Simulation summary

Within AM05, K$_{4}$H$_{3}$I in Pm$\bar{3}$m is found to have a theoretical band gap of 3.10 eV.
Within HSEsol, AlB2N2P in P3m1 (-3% biaxial strain in the (0001) plane) (remark: doubtful: so small a gap may close between the k-points) is found to have a theoretical band gap of 0.03 eV.
Within HSE06@PBE, alpha-quartz silicon(IV) oxide in P3$_{1}$21 (under uniaxial strain of +3.6% in the [0001] direction, other dimensions fixed) is found to have a theoretical band gap of 7.56 eV. As measured, unstrained SiO2 (quartz, P3121) has a band gap of 9.0 eV (approximate).
molybdenum monophosphide in P$\bar{6}$m2 (under uniaxial strain of -1% in the [11$\bar{2}$0] direction) was studied in PBEsol, where its theoretical band gap equals 0.00 eV. In experiments on unstrained MoP (P-6m2), the band gap is 0 eV (a metal, no gap).
Within PBEsol, α-lithium aluminium oxide in R$\bar{3}$m (under uniaxial strain of -4.5% in the [0001] direction) is found to have a theoretical band gap of 6.39 eV.
Within r2SCAN, c-boron nitride (at 2 GPa) is found to have a theoretical band gap of 4.98 eV. Measurements on BN (cubic, F-43m) at ambient pressure find a band gap of 6.0 eV.
beta-brass (ZnCu) was studied in r2SCAN, where its theoretical band gap equals 0.00 eV. When it is measured, the band gap is 0 eV (metallic, no gap).
Within PBEsol+D3, GeSSe in P3m1 (under uniaxial strain of -0.5% in the [0001] direction) is found to have a theoretical band gap of 0.00 eV.